First-principles data

1. SrAu2 (space group P6/mmm), -0.5% biaxial strain in the (0001) plane: PBE mean atomic volume 26 Å³ per atom [measured: unstrained SrAu2 (Imma): volume = 24.15 Å³/atom (diffraction)]
2. ZrNb3Si4 (zirconium niobium silicide) (space group Pmm2, #25): r2SCAN N(E) within ~0.2 eV of E_F 0.449 states/eV per atom
3. Cd3MgS2Se2 (space group P3m1, #156): PET-OMAD-S (machine-learned potential) mean atomic volume 26 Å³ per atom
4. BaAl2TiO6 (barium aluminum titanium oxide) (space group P4/mmm, #123): SevenNet-l3i5 (machine-learned potential) elastic stiffness c11 262.0 GPa, elastic stiffness c12 177.3 GPa, elastic stiffness c13 102.6 GPa, elastic stiffness c33 349.4 GPa, elastic stiffness c44 -137.3 GPa
5. AlGaNAs (space group Cm, #8), Cm chemical order, 50% hetero-pairs: PBEsol density ρ 4.826 g/cm³, mean distance to the closest neighbouring atom 2.066 Å, cell parameter a 11.59 Å, lattice constant b 7.116 Å, c-axis lattice parameter 8.451 Å, cell angle beta (conventional cell) 132.8 deg
6. Sb2SeTe2, two-dimensional crystal, ε = +1% along the shortest lattice translation, zero transverse strain: PBEsol (remark: doubtful) electron affinity (EA) 4.8 eV
7. IrCoNi2Si4 (iridium cobalt nickel silicide) (space group Pm, #6), (001) biaxial strain, ε = -1.5%: PBE N(E) within ~0.2 eV of E_F 0.362 states/eV per atom, energy difference ΔE with respect to the unstrained lattice 5.682 meV atom⁻¹, half-trace of the in-plane stress tensor (compression negative) -4.892 GPa
8. Pb3Si4Ge7 (space group Cm): PBEsol formation energy 0.2 eV atom⁻¹
9. D022 vanadium trialuminide: LAK formation energy -0.4 eV atom⁻¹ [measured: formation enthalpy = -0.288 eV per atom (at 298 K, by calorimetry)]
10. PtZn intermetallic (space group P6_3/mmc, #194): PBEsol formation energy -0.2 eV atom⁻¹
11. MgZnO2 (magnesium zinc oxide) (space group Cmmm, #65), (001) biaxial strain, ε = -1.6%: PET-OMAD-S (machine-learned potential) (remark: without LO-TO splitting) top zone-centre optical mode 603 cm^-1
12. Mn2Ba2Sb2O (space group P6_3/mmc, #194), (0001) biaxial strain, ε = -1%: MACE-MPA-0 (machine-learned potential) energy difference ΔE with respect to the unstrained lattice 1.422 meV atom⁻¹, half-trace of the in-plane stress tensor (compression negative) -0.794 GPa
13. Mg8GdNi4 (space group I4/mmm): PBE+U formation energy -0.1 eV atom⁻¹
14. HfSiO4 (space group C2): PBE mean Hf-site bond distance (CN = 4) 1.941 Å
15. Ga3Al5N8 (space group Cm), -1% biaxial strain in the (001) plane: PBEsol mean atomic volume 11 Å³ per atom
16. osbornite (titanium nitride), +1.5% shear deformation between [001] and [110]: GFN1-xTB (tight binding) (remark: without LO-TO splitting) top zone-centre optical mode 286 cm^-1
17. TaNbO5 (tantalum niobium oxide) (space group Pm, #6), uniaxially strained by +2% along [001]: PBEsol orientationally averaged effective hole mass (harmonic average) 1.823 mₑ
18. Zn2Cd3S3Se2 (space group Cm, #8), uniaxially strained by +1.5% along [001]: optB88-vdW orientationally averaged effective hole mass (harmonic average) 0.249 mₑ
19. Li2TaNbO6 (lithium tantalum niobium oxide) (space group R-3, #148): PBEsol effective mass of electrons 0.60 mₑ
20. ReWS4 (space group P-6m2), on the lattice of TaWS4: LDA (VWN) net magnetization 0.0 μB per atom
21. NaLiTiCoO4 (space group Cm): PBE cell parameter a 10.39 Å, lattice constant b 2.969 Å, c-axis lattice parameter 5.307 Å, density ρ 4.102 g/cm³, mean distance to the closest neighbouring atom 2.044 Å, cell angle beta (conventional cell) 96.99 deg
22. ZrWTi2O8 (zirconium tungsten titanium oxide) (space group Pmmm, #47): HSE06 calculated band-gap energy 0.0 eV
23. ZrSiC2 (space group P6_3mc, #186), uniaxially strained by -2.25% along [0001]: optB88-vdW effective mass of electrons 0.51 mₑ
24. TaWMo2P4 (tantalum tungsten molybdenum phosphide) (space group Pmm2, #25): r2SCAN formation energy -0.7 eV atom⁻¹